Computed values

## AgSbTeO6 in P-31c
DFT-HSE06 results
theoretical E$_g$ (direct): 1.90 eV

## cubic perovskite BaO$_3$Sn
DFT-HSE06 results
theoretical E$_g$ (direct): 3.05 eV
theoretical band gap including spin-orbit coupling: 2.61 eV
volumetric mass density: 7.21 g cm⁻³
formation energy with respect to competing phases: -27 meV/atom
experimental value: smallest direct gap 3.57 eV (cubic perovskite, single crystal, 300 K, STEM-EELS), band gap 2.99 eV (cubic perovskite, single crystal, 298 K, indirect, melt-grown, undoped, optical absorption), density 7.24 g/cm³ (cubic, 298 K)

## Al$_4$O$_7$Sr in #15
DFT-HSE06 results
theoretical E$_g$ (direct): 5.59 eV
experimental value: Al4O7Sr (C2/c): optical gap 5.11 eV (powder, doped with 15% Dy3+, combustion synthesis, UV absorption)

## matlockite-type BaBrF in #129
DFT-HSE06 results
theoretical E$_g$ (direct): 6.06 eV
experimental value: optical gap 7.6 eV (excitation spectrum threshold)

## Al$_3$AsTe$_3$ in #8
DFT-HSE06 results
theoretical E$_g$ (direct): 1.31 eV

## Al$_3$BC in #194
DFT-HSE06 results
theoretical E$_g$ (direct): 2.35 eV
volumetric mass density: 2.86 g cm⁻³
formation energy with respect to competing phases: 7 meV/atom

## GaSbTeZn in #160
DFT-HSE06 results
theoretical E$_g$ (direct): 1.30 eV
theoretical band gap including spin-orbit coupling: 1.04 eV

## SbSe2 in C2/m
HSE06+D3 results
theoretical E$_g$ (direct): 1.05 eV
theoretical band gap including spin-orbit coupling: 0.95 eV
volumetric mass density: 6.17 g cm⁻³
formation energy with respect to competing phases: -1 meV/atom

## wurtzite CdS in P63mc
DFT-HSE06 results
theoretical E$_g$ (direct): 2.23 eV
theoretical band gap including spin-orbit coupling: 2.21 eV
experimental value: band gap 2.42 eV, band gap 2.5 eV (wurtzite)

## Ag$_3$F$_{14}$Hf$_2$ in #2
DFT-HSE06 results
theoretical E$_g$ (direct): 2.88 eV

## O$_8$SnTi$_3$ in #71
DFT-HSE06 results
theoretical E$_g$ (direct): 3.38 eV
theoretical band gap including spin-orbit coupling: 3.38 eV

## AgVTeO6 in P-31c
DFT-HSE06 results
theoretical E$_g$ (direct): 1.36 eV
theoretical band gap including spin-orbit coupling: 1.08 eV

## Zn2BeO3 in Cmc21
DFT-HSE06 results
theoretical E$_g$ (direct): 3.97 eV

## La$_2$MgO$_6$Sn in #14
DFT-HSE06 results
theoretical E$_g$ (direct): 6.01 eV

## spinel CdGa$_2$O$_4$ in #227
DFT-HSE06 results
theoretical E$_g$ (direct): 3.51 eV
theoretical band gap including spin-orbit coupling: 3.40 eV
volumetric mass density: 6.57 g cm⁻³
formation energy with respect to competing phases: -5 meV/atom
experimental value: band gap 3.5 eV (powder, diffuse reflectance), density 6.62 g/cm³ (spinel, X-ray density)

## Cd$_3$Se$_2$Te in #9
DFT-HSE06 results
theoretical E$_g$ (direct): 1.45 eV
theoretical band gap including spin-orbit coupling: 1.26 eV

## AgCuCdSiTe4 in I-4
DFT-HSE06 results
theoretical E$_g$ (direct): 1.16 eV

## Ge$_2$Na$_4$Te$_5$ in #2
DFT-HSE06 results
theoretical E$_g$ (direct): 1.77 eV
theoretical band gap including spin-orbit coupling: 1.63 eV

## BaCuScTe$_3$ in #63
DFT-HSE06 results
theoretical E$_g$ (direct): 1.27 eV
theoretical band gap including spin-orbit coupling: 0.65 eV

## Mn2In2O7 in Fd-3m
DFT-HSE06 results
theoretical E$_g$ (direct): 3.13 eV

## β-BiCsS$_2$
DFT-HSE06 results
theoretical E$_g$ (direct): 2.53 eV
experimental value: band gap 1.43 eV (β, CsSbS2 type)

## GePb$_4$S$_4$Te in #166
DFT-HSE06 results
theoretical E$_g$ (direct): 0.57 eV
theoretical band gap including spin-orbit coupling: 0.21 eV

## La3CuGeSe7 in P63
HSEsol results
theoretical E$_g$ (direct): 2.21 eV
theoretical band gap including spin-orbit coupling: 2.00 eV
volumetric mass density: 6.13 g cm⁻³
formation energy with respect to competing phases: -48 meV/atom
experimental value: band gap 2.0 eV (hexagonal, approximate value)

## Li2FeSiO4 in Pmn21
DFT-HSE06 results
theoretical E$_g$ (direct): 3.69 eV
volumetric mass density: 3.27 g cm⁻³
formation energy with respect to competing phases: -28 meV/atom

## O$_5$V$_2$ in #62
DFT-HSE06 results
theoretical E$_g$ (direct): 3.75 eV
experimental value: O5V2 (Pmmn): smallest direct gap 2.3 eV (powder, diffuse reflectance)

## Bi$_2$O$_9$Sn$_3$ in #176
DFT-HSE06 results
theoretical E$_g$ (direct): 3.98 eV
theoretical band gap including spin-orbit coupling: 3.95 eV
volumetric mass density: 5.89 g cm⁻³
formation energy with respect to competing phases: 225 meV/atom

## erniggliite (As$_2$S$_6$SnTl$_2$)
DFT-HSE06 results
theoretical E$_g$ (direct): 1.80 eV
theoretical band gap including spin-orbit coupling: 1.64 eV
experimental value: band gap 1.68 eV (powder, diffuse reflectance)

## BeHg$_2$Te$_3$ in #36
DFT-HSE06 results
theoretical E$_g$ (direct): 1.22 eV
theoretical band gap including spin-orbit coupling: 0.93 eV

## Br$_6$HfIn$_2$ in #148
DFT-HSE06 results
theoretical E$_g$ (direct): 3.53 eV
theoretical band gap including spin-orbit coupling: 3.30 eV

## I$_3$Sc in #194
DFT-HSE06 results
theoretical E$_g$ (direct): 2.32 eV
theoretical band gap including spin-orbit coupling: 2.21 eV

## SeTe$_2$ in #156
DFT-HSE06 results
theoretical E$_g$ (direct): 0.83 eV

## AlB$_2$O$_6$Sc in #148
DFT-HSE06 results
theoretical E$_g$ (direct): 6.76 eV
volumetric mass density: 3.53 g cm⁻³
formation energy with respect to competing phases: 14 meV/atom